DFT results

Task: estimate the GFN1-xTB (tight binding) result for AgI3 [R-3m] (pressurized to 6 GPa).
Answer: volume 32.1 Å³/atom

Task: estimate the DFT (PBEsol) result for LaY4 [I4/m].
Answer: lowest optical phonon at the zone centre (negative if imaginary) 72.19 cm⁻¹

Task: estimate the r2SCAN-L result for PuSi [Pnma].
Answer: calculated band gap 0.00 eV

Q: What does r2SCAN meta-GGA give for C49 ZrSi2?
A: The volume is 16.8 Å³/atom.
Measurements on ZrSi2 (Cmcm) find a volume of 16.79 Å³/atom (diffraction).

Task: estimate the WC result for Cu6Pb [R-3m].
Answer: volume 13.8 Å³/atom

Task: estimate the r2SCAN meta-GGA result for Ca3Cu2O5 [Immm] (ε_biax = -0.5% in the (010) plane).
Answer: longest distance from O to its first shell of neighbours 1.933 Å and strain normal to the (010) plane 0.300 %

Task: estimate the r2SCAN meta-GGA result for SrAuAs [P-6m2] (ε_biax = -1.2% in the (0001) plane).
Answer: density of states within about 0.2 eV of the Fermi level 0.228 states/eV per atom, mean Fermi velocity 3.884 10⁵ m/s, energy relative to the unstrained cell 4.342 meV/atom and mean in-plane stress, positive in tension -2.333 GPa

Q: What does r2SCAN+D3(BJ) give for C16H10ZnN4O2 [P-1] (pressurized to 3 GPa)?
A: The longest distance from C to its first shell of neighbours is 1.429 Å and the change in volume is -11.45 %.